DFT results

shandite-type Sn2Ni3S2 [R-3m, no. 166] | DFT-r2SCAN | mean atomic volume: 16.3 Å3/atom [lab value: volume = 16.25 Å³/atom (diffraction)]